HSE06@PBE predicts that ordered Ge0.5Si2.5N4 [Pm] ((001)-plane biaxial strain: -2%) has a calculated electronic band gap of 5.71 eV. DFT (PBEsol) predicts that Sn6Ni2Co [I4/mmm] has a volume of 19.5 A^3/atom. HSE03 gives rutile hafnium(IV) oxide (under uniaxial strain of +3% in the [110] direction, other dimensions fixed) a calculated lowest direct bandgap of 5.157 eV. In the lab, unstrained HfO2 (phase not stated) shows a smallest direct gap of 5.9 eV. DFT (PBE) predicts that ordered W0.5Mo0.5O3 [P4/mmm] (remark: doubtful: the gap is so narrow that the bands may be inverted) has an effective mass of electrons of 0.22 m₀. PET-MAD-S 1.6+D3(BJ) (machine-learned potential) predicts that Ca2H2ClBr [P4mm] (-2% biaxial strain in the (001) plane) has a volume of 17.8 A^3/atom. r2SCAN meta-GGA gives dicalcium ruthenate [Cmce] ((001)-plane biaxial strain: -2%) a calculated electronic band gap of 0.00 eV. PET-OMat-S+D3(BJ) (machine-learned potential) gives strontium titanium trioxide [R3m] a volume of 12.0 A^3/atom. When SrTiO3 (Pm-3m) is measured, the volume is 11.91 Å³/atom (diffraction). MACE-MPA-0+D3(BJ) (machine-learned potential) gives ZrHfGe2O8 [Cmm2] a Voigt–Reuss–Hill shear modulus of 96.14 GPa and an E_Hill of 247.3 GPa.